At the optB88-vdW level, α-TeO2 in P41212 shows a lattice constant a of 4.871 angstrom and a cell length c of 7.556 angstrom. Experimentally, it has a = 4.81, c = 7.613 Å (paratellurite, tetragonal). According to r2SCANh, rocksalt magnesium sulfide (remark: without LO-TO splitting) has an ω_max(Γ) of 237 cm-1. In experiments on it, the highest zone-centre phonon is 240 cm⁻¹ (infrared spectroscopy). According to SCAN, monoclinic zinc diarsenide has an atomic volume of 23.2 Å³ per atom. In experiments on it, the volume is 23.29 Å³/atom (diffraction). At the r2SCAN+rVV10 level, cubic europium hexaboride (EuB6) in Pm-3m shows a K_0 of 160 GPa. As measured, it has a bulk modulus of 139 GPa (powder, 295 K, synchrotron X-ray diffraction to 30 GPa in neon). At the r2SCAN+D3 level, spinel trinickel tetrasulfide (remark: D3 may have made this false) shows a lattice constant a of 9.371 angstrom. In experiments on Ni3S4 (Fd-3m), a = 9.46 Å (cubic). At the r2SCAN level, Mg3Cd in P63/mmc shows a lattice constant a of 6.295 angstrom and a cell length c of 4.978 angstrom. When it is measured, a = 6.31 Å (hP8). At the PBE level, schreibersite (triiron phosphide) shows a Fe spin moment of 2.21 μB. In experiments on Fe3P (I-4), the ordered moment is 1.83 μB (for Fe, neutron diffraction). At the RPBE level, rocksalt vanadium monoxide shows a P-wave velocity of 6.47 km s⁻¹, a shear wave velocity of 3.17 km s⁻¹ and a θ_D of 434 K. In the lab, it shows a Debye temperature of 614 K. At the SCAN level, spinel zinc thiochromite shows a lattice constant a of 9.980 angstrom. When ZnCr2S4 (Fd-3m) is measured, a = 9.974 Å (diffraction). According to PBE+D3, cubic tantalum (Ta) in Im-3m has an aggregate shear modulus of 71.3 GPa, an isotropic modulus of elasticity E of 192 GPa, a Poisson's ratio (polycrystalline average) of 0.345, a C11 of 284 GPa, a C12 of 168 GPa and a C13 of 168 GPa. In the lab, Ta (Im-3m) shows a shear modulus of 69 GPa (0 K), a Young's modulus of 186 GPa (body-centered cubic, 298 K), a Poisson's ratio of 0.35 (body-centered cubic), a C11 of 261 GPa (bcc, single crystal, 300 K, adiabatic) and a C12 of 161 GPa (bcc, single crystal, 298 K). According to vdW-DF-cx, delta-AuSn in P63/mmc has a formation energy from the elements of -0.17 eV atom⁻¹. Experimentally, it has a formation enthalpy of -30.5 kJ/mol (at 273 K, by metal solution calorimetry). According to r2SCAN, Na2ZnSn2S6 in Fdd2 has a lattice constant a of 13.071 angstrom and a unit-cell parameter b of 23.711 angstrom. In the lab, it shows a = 12.951, b = 23.58, c = 7.285 Å (293 K, diffraction, on the paper's own axes). According to PBE, AlB2-type YB2 in P6/mmm has an atomic volume of 12.1 Å³ per atom. Experiment gives it a volume of 11.98 Å³/atom (diffraction). At the OFR2 level, pyrite-type rhodium diselenide shows a computed VBM–CBM gap of 0.00 eV. As measured, RhSe2 (phase not stated) has an optical gap of 0.6 eV (298 K). At the revTPSS level, Fe2P-type Pt2Ge in P-62m shows an atomic volume of 15.1 Å³ per atom. At the optB88-vdW level, rhombohedral thallium bismuth sulfide (TlBiS2) in R-3m shows an atomic volume of 27.5 Å³ per atom. Experiment gives it a volume of 26.59 Å³/atom (295 K, diffraction). According to PET-OMat (a learned potential that was trained on PBE), at its own relaxed structure and not DFT's, pyrite-type manganese ditelluride has a formation energy from the elements of -0.16 eV atom⁻¹. When it is measured, the formation enthalpy is -30 kcal/mol (298 K). According to vdW-DF2, C15 Mo2Zr in Fd-3m has a lattice constant a of 7.754 angstrom. Experiment gives Mo2Zr (Fd-3m) a = 7.596 Å (C15). At the RPBE level, LuAu2 in I4/mmm shows an atomic volume of 21.0 Å³ per atom. According to PBE, orthorhombic indium(I) bromide (InBr) in Cmcm has a formation energy from the elements of -0.69 eV atom⁻¹. In experiments on it, the formation enthalpy is -175.3 kJ/mol, or -0.9084 eV/atom (298.15 K). At the BEEF-vdW level, tetragonal barium manganese arsenide (BaMn2As2) in I4/mmm shows a Mn spin moment of 3.65 μB. In experiments on it, the ordered moment is 3.9 μB (ThCr2Si2 type, for Mn). According to rVV10, monoclinic MoO7TeZn2 in P21 has a formation energy from the elements of -1.69 eV atom⁻¹. According to RPBE, cubic beryllium carbide (Be2C) in Fm-3m has a C33 of 555 GPa, a C44 of 194 GPa and a C66 of 194 GPa. At the HSE06+D3 level, SbTeI in C2/m shows a computed VBM–CBM gap of 1.05 eV. Experimentally, SbTeI (phase not stated) has an optical gap of 1.25 eV (along c, E parallel to c). According to r2SCAN+rVV10, Li2Mo2O5(SeO3)2 in Pmn21 has a formation energy from the elements of -1.75 eV atom⁻¹. At the PBE+D3 level, CGeTi2 MAX phase shows an atomic volume of 12.9 Å³ per atom. According to AM05, Cu3Au-type Cu3Pt has a lattice constant a of 3.664 angstrom. Experiment gives it a = 3.68 Å (cP4). At the vdW-DF3-opt2 level, sillenite Bi12O20Ti shows a C33 of 124 GPa, a C44 of 25.4 GPa and a C66 of 25.4 GPa. Experiment gives it a C44 of 25 GPa (295 K, piezoelectric resonance). At the B3LYP level, rocksalt ytterbium telluride shows a lattice constant a of 6.497 angstrom. As measured, it has a = 6.34 Å (NaCl type). According to r2SCAN+D3, orthorhombic cesium thiocyanate (CsSCN) in Pnma has a K_0 of 15 GPa. Experimentally, it has a bulk modulus of 13.2 GPa (adiabatic). According to r2SCANh, tetragonal BaMn2Sb2 in I4/mmm has a formation energy from the elements of -0.83 eV atom⁻¹. At the BLYP level, spinel Cr2Se4Zn shows a Cr spin moment of 2.87 μB. Measurements on it find an ordered moment of 3 μB (for Cr, 4.2 K).